Compound & Symmetry & Case & Functional & Remark & Result & experiment \\
\hline
Sr3Ti2ZrO9 & P-3m1 & +2.4% biaxial strain in the (0001) plane, other dimensions held & PBEsol & - & average in-plane stress (tensile positive) 9.015 GPa & - \\
K₂CuGaF₆ & C2/m & - & PBEsol & - & conduction-band effective mass 0.78 mₑ & - \\
BaMnGe & P4/nmm & -3% biaxial strain parallel to (100), zero out-of-plane strain & r2SCAN & doubtful: this method may have relaxed the cell to another structure than the given one & frequency of the lowest Γ-point optical mode (negative values denote imaginary frequencies) 63.07 cm⁻¹ & - \\
delafossite copper indium oxide & R-3m & shear strain of +3.6% between the [11-20] and [1-100] directions & PBEsol+D3(BJ) & - & frequency of the lowest Γ-point optical mode (negative values denote imaginary frequencies) 123.5 cm⁻¹ & - \\
V₂MoWO₁₀ & P-4 & - & HISS & not the ground state & net magnetization 0.14 Bohr magnetons per atom & - \\
Ti₄Cu & I4/m & - & HSE06 & - & frequency of the lowest Γ-point optical mode (negative values denote imaginary frequencies) -108.2 cm⁻¹ & - \\
AlIn₂Ga₂As₅ & Cm & - & HSE06 & - & formation energy -0.44 eV/atom & - \\
alpha-cristobalite germanium dioxide & P4₁2₁2 & +1% (110) biaxial strain & r2SCAN+D3(BJ)-ATM & without LO-TO splitting & ω_max(Γ) 946 cm⁻¹ & unstrained GeO2 (rutile-type, P42/mnm): highest zone-centre phonon = 873 cm⁻¹ (300 K, micro-Raman spectroscopy) \\
Mg2Cd2Se3S & Pmm2 & - & LDA & - & theoretical energy band gap 0.34 eV & - \\
Cs₂AgAuTiS₄ & C222 & under 1.5 GPa & LDA & - & theoretical direct gap Eg,dir 1.652 eV & - \\
CdMg₃SeTe₃ & Amm2 & - & PBEsol & doubtful & average ε∞ 6.133; mean long-wavelength refractive index 2.476 & - \\
Li₃WO₃F₃ & R3 & - & r2SCAN & - & frequency of the lowest Γ-point optical mode (negative values denote imaginary frequencies) 162.6 cm⁻¹; average ε∞ 2.759; mean long-wavelength refractive index 1.661; ne − no -0.117 & - \\
Be₂Zn₂TeS₃ & Cm & - & PBEsol & - & directionally averaged hole effective mass (harmonic mean) 0.352 mₑ; Voigt–Reuss–Hill shear modulus 41.49 GPa; Young's modulus (Voigt–Reuss–Hill average) 105.3 GPa; maximum phonon frequency at Γ (simulation cell) 561.0 cm⁻¹; energy relative to the composition-weighted average of BeZnS₂ and BeZnTe₂ in their Cm forms 46.49 meV atom⁻¹; Poisson's ratio (Voigt–Reuss–Hill average) 0.269 & - \\
Pb2H2O2ClBr & P3m1 & - & SevenNet-0 (machine-learned potential) & - & formation energy -1.15 eV/atom & - \\
In2AlP3 & Imm2 & - & B3LYP & - & theoretical energy band gap 2.43 eV & - \\
CuBi2VO6 & C2/m & - & HISS & doubtful: a missing or small moment may come from starting with too little spin, or none & theoretical direct gap Eg,dir 1.607 eV & - \\